{"formula": "B2PN", "case": "2D slab", "xc": "DFT-PBE", "a [Å]": 2.897, "average nearest-neighbor distance [Å]": 1.564, "vertical height h between the lowest and highest atoms [Å]": 0.000, "mean nearest-neighbour (NN) distance of nitrogen for a coordination number of 3 [Å]": 1.523, "mean nearest-neighbour (NN) distance of phosphorus for a coordination number of 3 [Å]": 1.812}
{"formula": "sodium nitride", "sg": "P6/mmm", "xc": "DFT-PBEsol", "a [Å]": 4.429, "lattice parameter c [Å]": 4.719}
{"formula": "In3Ga3As5Sb", "sg": "Pm", "case": "Mg replacing Ga (site 2 of 3), on 1 of 6 sublattice sites", "xc": "DFT-PBE", "a [Å]": 7.437, "lattice parameter b [Å]": 4.288, "lattice parameter c [Å]": 10.52, "average distance from the dopant site to its 4 nearest neighbors [Å]": 2.613, "relative change in volume per atom [%]": 0.921}
{"formula": "Cd2Hg3Zn3S8", "sg": "P3m1", "case": "Au replacing Zn (site 2 of 3), with 11.1% gold", "xc": "DFT-PBE", "a [Å]": 4.075, "lattice parameter c [Å]": 26.95, "average distance from the dopant site to its 4 nearest neighbors [Å]": 2.528, "relative change in volume per atom [%]": 0.404}
{"formula": "orthorhombic iron(II) disulfide", "xc": "DFT-PBE", "a [Å]": 4.440, "lattice parameter b [Å]": 5.410, "lattice parameter c [Å]": 3.390, "expt.": "a = 4.445, b = 5.425, c = 3.386 Å (diffraction, on the paper's own axes)"}
{"formula": "ZrSiC2", "sg": "P63mc", "case": "N replacing C (3-fold site), with 6.25% nitrogen", "xc": "DFT (r2SCAN)", "a [Å]": 3.292, "lattice parameter c [Å]": 11.30, "average distance from the dopant site to its 3 nearest neighbors [Å]": 2.018, "relative change in volume per atom [%]": -0.506}
{"formula": "WReO6", "sg": "P4/mmm", "case": "Nb substituting for W, 1 in 4", "xc": "DFT-PBEsol", "a [Å]": 5.374, "lattice parameter c [Å]": 3.796, "average distance from the dopant site to its 6 nearest neighbors [Å]": 1.948, "relative change in volume per atom [%]": 0.890}
{"formula": "ordered Ta0.5Nb0.5N", "sg": "Imm2", "xc": "DFT-PBEsol", "a [Å]": 2.885, "lattice parameter b [Å]": 2.887, "lattice parameter c [Å]": 10.22, "theoretical density [g/cm^3]": 11.78, "average nearest-neighbor distance [Å]": 2.206, "minimum nearest-neighbour distance [Å]": 2.200}
{"formula": "PtSiSe2TeS", "sg": "Cm", "xc": "PBE+D3(BJ)", "a [Å]": 12.72, "lattice parameter b [Å]": 3.627, "lattice parameter c [Å]": 6.259, "theoretical density [g/cm^3]": 7.129, "average nearest-neighbor distance [Å]": 2.440, "∠(a, c) of the conventional cell [°]": 119.3}
{"formula": "Fe2NiB3", "sg": "Cmcm", "xc": "DFT-PBEsol", "a [Å]": 2.848, "lattice parameter b [Å]": 22.00, "lattice parameter c [Å]": 2.964}
{"formula": "NbW2MoS8", "sg": "Cm", "xc": "r2SCAN+D3(BJ)", "a [Å]": 25.07, "lattice parameter b [Å]": 3.212, "lattice parameter c [Å]": 5.569, "∠(a, c) of the conventional cell [°]": 102.8}
{"formula": "HfTiVN3", "sg": "P-3m1", "case": "Zr replacing Ti, with 25% zirconium", "xc": "DFT (r2SCAN)", "a [Å]": 3.086, "lattice parameter c [Å]": 14.78, "average distance from the dopant site to its 6 nearest neighbors [Å]": 2.262, "relative change in volume per atom [%]": 2.106}
{"formula": "Y2ScAlN4", "sg": "P2/m", "xc": "DFT-PBE", "a [Å]": 5.678, "lattice parameter b [Å]": 3.267, "lattice parameter c [Å]": 5.721}
{"formula": "PtSeTe", "sg": "P3m1", "case": "Sb replacing Te, on 1 of 9 sublattice sites", "xc": "PBE+D3(BJ)", "a [Å]": 3.921, "lattice parameter c [Å]": 4.898, "average distance from the dopant site to its 3 nearest neighbors [Å]": 2.664, "relative change in volume per atom [%]": -0.139}
{"formula": "Sn5SiGe6", "sg": "P3m1", "xc": "DFT-PBEsol", "a [Å]": 4.262, "lattice parameter c [Å]": 20.84}
{"formula": "BaSrHf2O6", "sg": "Imm2", "case": "F replacing O (site 2 of 3), with 4.17% fluorine", "xc": "DFT (r2SCAN)", "a [Å]": 5.857, "lattice parameter b [Å]": 8.290, "lattice parameter c [Å]": 5.858, "average distance from the dopant site to its 2 nearest neighbors [Å]": 2.211, "relative change in volume per atom [%]": 0.512}
{"formula": "CaCl2-type TiO2", "sg": "Pnnm", "case": "under -1.2% of biaxial strain in the (100) plane", "xc": "DFT-PBEsol", "a [Å]": 4.539, "lattice parameter b [Å]": 4.664, "lattice parameter c [Å]": 2.907}
{"formula": "Y2Sc2In3N7", "sg": "Imm2", "case": "C replacing N (site 1 of 7), with 14.3% carbon", "xc": "DFT (r2SCAN)", "a [Å]": 3.320, "lattice parameter b [Å]": 4.795, "lattice parameter c [Å]": 23.04, "average distance from the dopant site to its 6 nearest neighbors [Å]": 2.370, "relative change in volume per atom [%]": 1.648}
{"formula": "Hg2ZnTe3", "sg": "C2", "case": "Cd replacing Hg, on 1 of 8 sublattice sites", "xc": "DFT (r2SCAN)", "a [Å]": 7.443, "lattice parameter b [Å]": 4.776, "lattice parameter c [Å]": 10.30, "average distance from the dopant site to its 2 nearest neighbors [Å]": 2.783, "relative change in volume per atom [%]": -1.517}
{"formula": "ordered PbS0.5Se0.5", "sg": "R-3m", "xc": "DFT-PBEsol", "a [Å]": 4.246, "lattice parameter c [Å]": 20.77}
{"formula": "SiGe", "sg": "P1", "case": "Mg substituting for Si (site 3 of 4), 1 in 16", "xc": "DFT-PBE", "a [Å]": 4.022, "lattice parameter b [Å]": 6.499, "lattice parameter c [Å]": 7.418, "average distance from the dopant site to its 4 nearest neighbors [Å]": 2.593, "relative change in volume per atom [%]": 0.985}
{"formula": "Ag2CuAl9", "sg": "P4/mmm", "xc": "DFT-PBEsol", "a [Å]": 3.977, "lattice parameter c [Å]": 12.05}
{"formula": "ordered Ge0.0625Si0.9375", "sg": "Cm", "case": "In replacing Si (site 3 of 15), on 1 of 45 sublattice sites", "xc": "DFT (r2SCAN)", "a [Å]": 17.77, "lattice parameter b [Å]": 3.853, "lattice parameter c [Å]": 12.79, "average distance from the dopant site to its 4 nearest neighbors [Å]": 2.573, "relative change in volume per atom [%]": 1.247}
{"formula": "InGa2AlO6", "sg": "R3", "xc": "DFT-PBE", "a [Å]": 5.144, "lattice parameter c [Å]": 13.65}